Computed values

orthorhombic Pt2FeSi (Fmmm) by r2SCAN → average volume per atom 14 A^3/atom
layered LiCrO2 (R-3m), ε_[0001] = -0.8%, uniaxial by rigid-ion Morse (force field) (remark: not the ground state) → average volume per atom 9 A^3/atom; vs experimental value: unstrained LiCrO2 (R-3m): volume 8.76 Å³/atom (diffraction)
trigonal GaAlNBi (P3m1) by r2SCAN → average volume per atom 20 A^3/atom
tetragonal Co2PdNi9 (P4/mmm) by EAM (force field) → average volume per atom 11 A^3/atom
monoclinic PbSn2Se3 (P2_1/m) by PET-OMat-S (machine-learned potential) → average volume per atom 29 A^3/atom
tetragonal Mg2BeZn2Te5 (I-4m2) by PET-MAD-S 1.6 (machine-learned potential) → average volume per atom 29 A^3/atom
cubic perovskite SrTaO3 by rMS-RPBEl → average volume per atom 13 A^3/atom
hexagonal LaZnGe (P6_3/mmc) by SevenNet-l3i5 (machine-learned potential) → average volume per atom 23 A^3/atom
V5MnFe4 (P4/mmm) by r2SCAN (remark: doubtful) → average volume per atom 13 A^3/atom
rhombohedral CdI2 (R-3m) by r²SCAN+D3(BJ) → average volume per atom 36 A^3/atom; vs experimental value: CdI2 (P3m1): volume 35.45 Å³/atom (diffraction)
vacancy-ordered double perovskite Rb2SnCl6 (Fm-3m) by PET-OMat-S (machine-learned potential) → average volume per atom 32 A^3/atom; vs experimental value: volume 28.94 Å³/atom (diffraction)
monoclinic PbN3Br (P2_1/m) by r2SCAN → average volume per atom 18 A^3/atom
rhombohedral Li2BaCd2Ge2 (R-3m), ε_[1-100] = -2%, uniaxial by PBEsol → average volume per atom 22 A^3/atom
orthorhombic Co2Ag3Cu3 (Amm2) by MACE-MPA-0 (machine-learned potential) → average volume per atom 14 A^3/atom
tetragonal Ba2SnTiO6 (P4/mmm), Pmm2 starting configuration by SCAN → average volume per atom 13 A^3/atom
orthorhombic CBr4N2S3 (Pna2_1), pressure: 1 GPa by HSE06+D3(BJ) → average volume per atom 22 A^3/atom